Calculated properties

r2SCAN+rVV10 run on Sr2Hf3S8 in C2/m, #12 finished: cell volume per atom = 25.2 Å^3/atom
r2SCAN run on KCuO2 in Cmcm finished: cell volume per atom = 17.3 Å^3/atom [observed: volume 17.39 Å³/atom (diffraction)]
r2SCAN+rVV10 run on Cd3Zn2TeSe4 in Imm2 finished: cell volume per atom = 26.8 Å^3/atom
r2SCAN run on Ba5Ru2O10 in C222_1, #20 finished: cell volume per atom = 16.3 Å^3/atom [observed: Ba5Ru2O10 (P63/mmc): volume 16.32 Å³/atom (293 K, diffraction)]
r2SCAN run on Ba5HfN4F2 in Amm2, #38 finished: cell volume per atom = 22.0 Å^3/atom
r2SCAN run on Ba2N2F in C2/c, #15 finished: cell volume per atom = 19.8 Å^3/atom
r2SCAN+U+rVV10 run on Cs3Fe2Cl9 in P-3m1, #164 finished: cell volume per atom = 27.5 Å^3/atom [observed: Cs3Fe2Cl9 (P63/mmc): volume 28.79 Å³/atom (diffraction)]
r2SCAN run on EuYbSi4N7 in P6_3mc, #186 finished: cell volume per atom = 11.6 Å^3/atom [observed: volume 11.62 Å³/atom (293 K, diffraction)]
r2SCAN run on ordered MgSe0.75S0.25 in Pm-3m, #221 finished: cell volume per atom = 19.8 Å^3/atom
r2SCAN run on Mg2SeS in P3m1 finished: cell volume per atom = 24.4 Å^3/atom
r2SCAN run on ScSe2 in C2/m finished: cell volume per atom = 24.5 Å^3/atom
r2SCAN run on YPtAs in P63/mmc finished: cell volume per atom = 20.2 Å^3/atom
r2SCAN+rVV10 run on Ba4SbAsO in I4mm, #107 finished: cell volume per atom = 34.5 Å^3/atom
r2SCAN run on Ga4SnO7 in Pmn2_1, #31 finished: cell volume per atom = 14.6 Å^3/atom
r2SCAN run on NaPdPS4 in I4/mcm finished: cell volume per atom = 23.9 Å^3/atom [observed: volume 23.33 Å³/atom (diffraction)]
r2SCAN run on SrY2O4 in Fd-3m, #227 finished: cell volume per atom = 16.7 Å^3/atom [observed: SrY2O4 (Pnma): volume 14.58 Å³/atom (diffraction)]
r2SCAN run on CaZnGeO4 in Cmcm finished: cell volume per atom = 12.8 Å^3/atom
r2SCAN+U run on MgCrSF5 in P-1, #2 finished: cell volume per atom = 13.6 Å^3/atom
r2SCAN run on Mg2Nb2O7 in C2/m, #12 finished: cell volume per atom = 13.5 Å^3/atom
r2SCAN run on Tb3InN in Pm-3m finished: cell volume per atom = 22.5 Å^3/atom [observed: volume 22.29 Å³/atom (diffraction)]
r2SCAN run on CaCuF5 in C2/c finished: cell volume per atom = 13.8 Å^3/atom
r2SCAN+U run on Pb2MnWO6 in Fm-3m, #225 finished: cell volume per atom = 13.3 Å^3/atom
r2SCAN run on Tl3InF6 in Fm-3m, #225 finished: cell volume per atom = 20.1 Å^3/atom
r2SCAN+U run on Co2(TeO3)F2 in Pnma, #62 finished: cell volume per atom = 12.6 Å^3/atom [observed: volume 12.46 Å³/atom (293 K, diffraction)]